Calculated properties

[PET-OMAD-S (machine-learned potential)] NbPO5 (space group P4/nmm): volume per atom = 12 Å3/atom [lab value: NbPO5 (P4/n): volume = 11.97 Å³/atom (diffraction)]
[MACE-MPA-0 (machine-learned potential)] O₆SnSr₂Zr (space group I4/m, No. 87): ΔE relative to Amm2 = -55.09 meV atom⁻¹